At the r2SCAN+rVV10 shifted to the HSE06 gap level, Cs4AuHF2 (No. 10) shows a zero-frequency electronic refractive index of 1.78, an electronic contribution to the dielectric constant of 3.17, a RI at 589 nm of 1.84, a Δn(λ → ∞) of 0.011, a Δn at 589 nm of 0.013 and a V-number of 16.
According to r2SCAN+rVV10 shifted to the HSE06 gap, K3LuP2 (Ibam) has a zero-frequency electronic refractive index of 2.27, an electronic contribution to the dielectric constant of 5.16, a RI at 589 nm of 2.56, a Δn(λ → ∞) of 0.120, a Δn at 589 nm of 0.172 and a direct absorption edge (α = 1 μm⁻¹) of 2.64 eV.
According to r2SCAN shifted to the HSE06 gap, BaSrO2 (No. 123) has a zero-frequency electronic refractive index of 1.88, an electronic contribution to the dielectric constant of 3.52, a RI at 589 nm of 1.92, a Δn(λ → ∞) of 0.000, a Δn at 589 nm of 0.000 and a V-number of 31.
According to r2SCAN shifted to the HSE06 gap, Ag5BiS4 (No. 71) has a zero-frequency electronic refractive index of 3.19, an electronic contribution to the dielectric constant of 10.2, a RI at 589 nm of 3.75, a Δn(λ → ∞) of 0.229, a Δn at 589 nm of 0.222 and a direct absorption edge (α = 1 μm⁻¹) of 1.43 eV.
At the r2SCAN shifted to the HSE06 gap+SOC level, BiGa3(BO3)4 (No. 155) shows a zero-frequency electronic refractive index of 1.91, an electronic contribution to the dielectric constant of 3.66, a RI at 589 nm of 1.95, a Δn(λ → ∞) of 0.077, a Δn at 589 nm of 0.083 and a V-number of 33.
At the r2SCAN+rVV10 shifted to the HSE06 gap level, C18H13N5 (No. 2) shows a zero-frequency electronic refractive index of 1.93, an electronic contribution to the dielectric constant of 3.74, a RI at 589 nm of 1.91, a Δn(λ → ∞) of 0.465, a Δn at 589 nm of 0.862 and a direct absorption edge (α = 1 μm⁻¹) of 1.48 eV.
According to r2SCAN shifted to the HSE06 gap, Sc2O2Se (No. 194) has a zero-frequency electronic refractive index of 2.49, an electronic contribution to the dielectric constant of 6.21, a RI at 589 nm of 2.64, a Δn(λ → ∞) of 0.089, a Δn at 589 nm of 0.085 and a direct absorption edge (α = 1 μm⁻¹) of 2.96 eV.
At the r2SCAN+rVV10 shifted to the HSE06 gap level, Ba6RhP2I3 (No. 12) shows a zero-frequency electronic refractive index of 2.61, an electronic contribution to the dielectric constant of 6.81, a RI at 589 nm of 3.49, a Δn(λ → ∞) of 0.081, a Δn at 589 nm of 0.262 and a direct absorption edge (α = 1 μm⁻¹) of 2.02 eV.
At the r2SCAN shifted to the HSE06 gap level, Ag2Hg2Te3O12 (No. 14) shows a zero-frequency electronic refractive index of 2.10, an electronic contribution to the dielectric constant of 4.40, a RI at 589 nm of 2.22, a Δn(λ → ∞) of 0.083, a Δn at 589 nm of 0.121 and a direct absorption edge (α = 1 μm⁻¹) of 1.80 eV.
At the r2SCAN+rVV10 shifted to the HSE06 gap level, CsPb2F5 (No. 139) shows a zero-frequency electronic refractive index of 1.80, an electronic contribution to the dielectric constant of 3.25, a RI at 589 nm of 1.84, a Δn(λ → ∞) of 0.053, a Δn at 589 nm of 0.061 and a V-number of 30.
According to r2SCAN shifted to the HSE06 gap+SOC, CsBiMgTe3 (P21/m) has a zero-frequency electronic refractive index of 2.99, an electronic contribution to the dielectric constant of 8.95, a RI at 589 nm of 3.09, a Δn(λ → ∞) of 0.506, a Δn at 589 nm of 0.782 and a direct absorption edge (α = 1 μm⁻¹) of 1.43 eV.
According to r2SCAN+rVV10 shifted to the HSE06 gap, C2H9AgN2O2 (P21/c) has a zero-frequency electronic refractive index of 1.68, an electronic contribution to the dielectric constant of 2.82, a RI at 589 nm of 1.71, a Δn(λ → ∞) of 0.149, a Δn at 589 nm of 0.168 and a V-number of 37.
According to r2SCAN shifted to the HSE06 gap, BaCu2(AsO4)2 (No. 2) has a zero-frequency electronic refractive index of 1.76, an electronic contribution to the dielectric constant of 3.11, a RI at 589 nm of 1.80, a Δn(λ → ∞) of 0.124, a Δn at 589 nm of 0.155 and a V-number of 28.
At the r2SCAN+U shifted to the HSE06 gap level, SrMn2O4 (No. 59) shows a zero-frequency electronic refractive index of 1.97, an electronic contribution to the dielectric constant of 3.89, a RI at 589 nm of 2.02, a Δn(λ → ∞) of 0.233, a Δn at 589 nm of 0.261 and a V-number of 26.
At the r2SCAN shifted to the HSE06 gap+SOC level, Sr2MgBiP (No. 36) shows a zero-frequency electronic refractive index of 2.94, an electronic contribution to the dielectric constant of 8.66, a RI at 589 nm of 3.68, a Δn(λ → ∞) of 0.095, a Δn at 589 nm of 0.254 and a direct absorption edge (α = 1 μm⁻¹) of 1.61 eV.
At the r2SCAN shifted to the HSE06 gap level, LaCuMgSe3 (No. 11) shows a zero-frequency electronic refractive index of 2.68, an electronic contribution to the dielectric constant of 7.20, a RI at 589 nm of 2.96, a Δn(λ → ∞) of 0.142, a Δn at 589 nm of 0.167 and a direct absorption edge (α = 1 μm⁻¹) of 2.03 eV.
According to r2SCAN shifted to the HSE06 gap, AgZnVO4 (No. 82) has a zero-frequency electronic refractive index of 1.98, an electronic contribution to the dielectric constant of 3.90, a RI at 589 nm of 2.04, a Δn(λ → ∞) of 0.031, a Δn at 589 nm of 0.041 and a V-number of 19.
According to r2SCAN+rVV10 shifted to the HSE06 gap, Cs3Ag2Br2Cl3 (No. 139) has a zero-frequency electronic refractive index of 1.73, an electronic contribution to the dielectric constant of 2.99, a RI at 589 nm of 1.76, a Δn(λ → ∞) of 0.021, a Δn at 589 nm of 0.028 and a V-number of 30.
At the r2SCAN shifted to the HSE06 gap level, KTm2Cu3Se5 (Cmcm) shows a zero-frequency electronic refractive index of 2.70, an electronic contribution to the dielectric constant of 7.30, a RI at 589 nm of 3.02, a Δn(λ → ∞) of 0.143, a Δn at 589 nm of 0.210 and a direct absorption edge (α = 1 μm⁻¹) of 2.43 eV.
According to r2SCAN+rVV10 shifted to the HSE06 gap, gamma-nitrogen (N) has a zero-frequency electronic refractive index of 1.36, an electronic contribution to the dielectric constant of 1.84, a RI at 589 nm of 1.36, a Δn(λ → ∞) of 0.131, a Δn at 589 nm of 0.135 and a V-number of 79. In experiments on N2 (Pa-3), the electronic permittivity is 1.51 (11 K, THz pulsed spectroscopy and FTIR). In experiments on N2 (solid), the refractive index is 1.22 (at 488 nm, 60 K).
At the r2SCAN shifted to the HSE06 gap+SOC level, Na3YBi2Se6 (C2/m) shows a zero-frequency electronic refractive index of 2.98, an electronic contribution to the dielectric constant of 8.90, a RI at 589 nm of 4.10, a Δn(λ → ∞) of 0.295, a Δn at 589 nm of 0.923 and a direct absorption edge (α = 1 μm⁻¹) of 2.03 eV.
At the r2SCAN shifted to the HSE06 gap level, CsRb2YF6 (No. 12) shows a zero-frequency electronic refractive index of 1.43, an electronic contribution to the dielectric constant of 2.04, a RI at 589 nm of 1.44, a Δn(λ → ∞) of 0.003, a Δn at 589 nm of 0.003 and a V-number of 89.
At the r2SCAN+rVV10 shifted to the HSE06 gap level, Rb2NaPaSe4 (P2/m) shows a zero-frequency electronic refractive index of 2.24, an electronic contribution to the dielectric constant of 5.01, a RI at 589 nm of 2.44, a Δn(λ → ∞) of 0.234, a Δn at 589 nm of 0.323 and a direct absorption edge (α = 1 μm⁻¹) of 2.50 eV.
At the r2SCAN shifted to the HSE06 gap+SOC level, CsAg2BiS3 (No. 14) shows a zero-frequency electronic refractive index of 2.90, an electronic contribution to the dielectric constant of 8.40, a RI at 589 nm of 3.40, a Δn(λ → ∞) of 0.167, a Δn at 589 nm of 0.440 and a direct absorption edge (α = 1 μm⁻¹) of 1.64 eV.
At the r2SCAN+U shifted to the HSE06 gap level, NaCo2FeF8 (No. 65) shows a zero-frequency electronic refractive index of 1.56, an electronic contribution to the dielectric constant of 2.42, a RI at 589 nm of 1.58, a Δn(λ → ∞) of 0.035, a Δn at 589 nm of 0.041 and a V-number of 23.
According to r2SCAN shifted to the HSE06 gap, orthorhombic-I hafnium oxide has a zero-frequency electronic refractive index of 2.10, an electronic contribution to the dielectric constant of 4.41, a RI at 589 nm of 2.13, a Δn(λ → ∞) of 0.045, a Δn at 589 nm of 0.049 and a V-number of 50. When HfO2 (phase not stated) is measured, the refractive index is 1.95 (infrared) and the electronic permittivity is 4 (refractive index squared).
According to r2SCAN shifted to the HSE06 gap, Rb3BeF5 (I4/mcm) has a zero-frequency electronic refractive index of 1.43, an electronic contribution to the dielectric constant of 2.04, a RI at 589 nm of 1.43, a Δn(λ → ∞) of 0.001, a Δn at 589 nm of 0.001 and a V-number of 110.
At the r2SCAN+rVV10 shifted to the HSE06 gap level, Au3NbTe4 (P-43m) shows a zero-frequency electronic refractive index of 3.28, an electronic contribution to the dielectric constant of 10.8, a RI at 589 nm of 4.49, a direct absorption edge (α = 1 μm⁻¹) of 1.94 eV, a calculated absorption threshold measured from the band-gap energy of 0.36 eV and a direct absorption edge (α = 10 μm⁻¹) of 2.02 eV.
According to r2SCAN shifted to the HSE06 gap, Na3(SeO4)F (No. 215) has a zero-frequency electronic refractive index of 1.54, an electronic contribution to the dielectric constant of 2.37, a RI at 589 nm of 1.55, a V-number of 55, a direct absorption edge (α = 1 μm⁻¹) of 6.44 eV and a calculated absorption threshold measured from the band-gap energy of 0.23 eV.
At the r2SCAN+rVV10 shifted to the HSE06 gap level, RbNaSrBr4 (No. 11) shows a zero-frequency electronic refractive index of 1.67, an electronic contribution to the dielectric constant of 2.79, a RI at 589 nm of 1.70, a Δn(λ → ∞) of 0.020, a Δn at 589 nm of 0.021 and a V-number of 35.
According to r2SCAN+rVV10 shifted to the HSE06 gap, SrIn2Te2Se2 (No. 66) has a zero-frequency electronic refractive index of 2.65, an electronic contribution to the dielectric constant of 7.00, a RI at 589 nm of 2.95, a Δn(λ → ∞) of 0.360, a Δn at 589 nm of 0.513 and a direct absorption edge (α = 1 μm⁻¹) of 2.69 eV.
At the r2SCAN shifted to the HSE06 gap level, Ba2Ca(PO4)2 (No. 12) shows a zero-frequency electronic refractive index of 1.61, an electronic contribution to the dielectric constant of 2.59, a RI at 589 nm of 1.62, a Δn(λ → ∞) of 0.013, a Δn at 589 nm of 0.013 and a V-number of 65.